Calculations on Rb₂CuF₅ in P4/mmm with vdW-DF-cx yield a calculated widest gap near the Fermi level of 4.129 eV and a calculated gap between filled and empty levels of 0.033 eV.

With PBEsol, we obtain for InGaAl₆N₈ in P3m1 (remark: doubtful) a static permittivity of 10.

Calculations on a (001) slab of GaAlP₂ in P2₁/m (6.4 Å thick film) with r²SCAN yield an ionization energy of 5.8 eV.

Calculations on a Cl-on-O substitution (2-fold site) in NaCdVO₄ in Cmcm (1 of 16 replaced) with PBEsol (remark: doubtful: differences from other cells or methods may come from unequal k-meshes, smearings or other settings) yield a largest spin moment on one atom of 0.630 μB.

Calculations on a neutral Ge vacancy (site 5 of 5) in Sn₄Ge₅Si₇ in P3m1 (48-site supercell) with r²SCAN yield a mean outward shift of the defect site's first shell of neighbours of -0.408 Å and a largest shift of a host atom of 0.473 Å.

With SOGGA, we obtain for the (010) surface of PbTiO3 in C2/m (7.6 Å film) an electron affinity of 2.5 eV.

With PBEsol, we obtain for U₂SiGeO₈ in I4̄ a density of 8.440 g/cm³, a mean distance to the nearest neighbour of 1.817 Å, a lattice constant a of 5.020 Å, a lattice constant c of 11.01 Å, a mean distance from Ge to its 4 nearest neighbours of 1.774 Å and a mean distance from Si to its 4 nearest neighbours of 1.663 Å.

With vdW-DF-cx, we obtain for a Zn-on-Pt substitution in 1T-platinum disulfide in P3̄m1 (1 of 9 replaced) (remark: doubtful) a net spin moment of the cell of 0.000 μB.

Calculations on a (010) slab of Ga₃NP₂ in Imm2 (5.5 Å thick film) with HSEsol (remark: doubtful: it includes the strain energy of another functional's geometry) yield a surface energy of 1.1 J/m2.

Calculations on Hf3Ni4Ge2Si2 in Immm with r²SCAN yield an elastic Debye temperature of 449.1 K.

With LDA, we obtain for a (112̄0) slab of YNi₂CuGa₄ in R3̄m (6.1 Å thick film) a density of states within about 0.2 eV of the Fermi level of 0.447 states/eV per atom.

With rev-vdW-DF2, we obtain for a neutral Se antisite on the S site in Y₄N₂S₂Se in C2/m (27-atom supercell, elemental reference states) (remark: doubtful: it includes the strain energy of another functional's geometry) a defect formation energy of 0.6 eV.

Calculations on a neutral La-on-Lu antisite in LaLuO3 in R-3 (30-atom cell) with r²SCAN yield a calculated widest gap near the Fermi level of 4.333 eV and a calculated gap between filled and empty levels of 4.333 eV. In the lab, LaLuO3 (Pnma) shows an optical gap of 5.6 eV (at an unstated temperature, on a single crystal).

Calculations on a Mn-on-Sc substitution in scandium monotelluride (ScTe) in P6₃/mmc (1 of 16 replaced) with r²SCAN yield a substitution energy of 1.7 eV.

Calculations on Pb₂SnSTe₂ in P3m1 with LDA yield a mean electron mass of 0.14 m_e.

With HISS, we obtain for the (100) surface of beta-PtO2 in Pnnm (13.4 Å film) an electron affinity of 7.0 eV.

With PBEsol, we obtain for a neutral Rh vacancy in SrCa₃Rh in P1̄ (30-atom supercell, elemental reference states) a defect formation energy of 1.2 eV.

With HSE06, we obtain for a neutral Nb vacancy (site 3 of 3) in TiNb5C3 in R3 (36-atom cell) a density of states within about 0.4 eV of the Fermi level of 0.453 states/eV per atom.

With PBEsol+DMFT, we obtain for a S-on-N substitution (next to 6 Ti) in Ti₂V₂AlN₃ in P6₃/mmc (with 5.56% sulfur) a largest lasting moment of a d shell in the paramagnet of 0.495 μB and a largest instantaneous moment of a d shell of 1.919 μB.

Calculations on a Zn-on-Mn substitution (next to 6 Fe and 6 Mn) in Mn₂Fe₅Co in P3m1 (with 25% zinc) with r²SCAN (remark: doubtful: the cells may be in different spin or electronic states, so their differences needn't come from the stated change) yield a mean distance from the doped site to its 12 nearest neighbours of 2.626 Å.

With PBEsol+SOC, we obtain for a Co-on-Al substitution in aluminum diboride (AlB₂) in P6/mmm (1 of 18 replaced) a largest spin moment on one atom of 1.275 μB and a largest orbital moment on one atom, in size of 0.048 μB.

Calculations on neutral H in an interstitial position in SrCu₂GeS₄ in P3₂21 (24-site supercell) with DD-r²SCANH yield a calculated widest gap near the Fermi level of 1.774 eV, a net spin moment of the cell of 1 μB and a largest spin moment on one atom of 0.228 μB. As measured, undoped SrCu2GeS4 (trigonal) has a band gap of 2.8 eV.

With HSE06, we obtain for a (010) slab of IrAsTe in Pca2₁ (18.5 Å thick film) a mean distance to the nearest neighbour of 2.501 Å, a distance between the film's outermost nuclei of 16.95 Å and a shortest distance between two atoms of 2.374 Å.

Calculations on PtPdCu₆ in P4/mmm with r²SCAN+rVV10 yield a density of states within about 0.4 eV of the Fermi level of 0.394 states/eV per atom.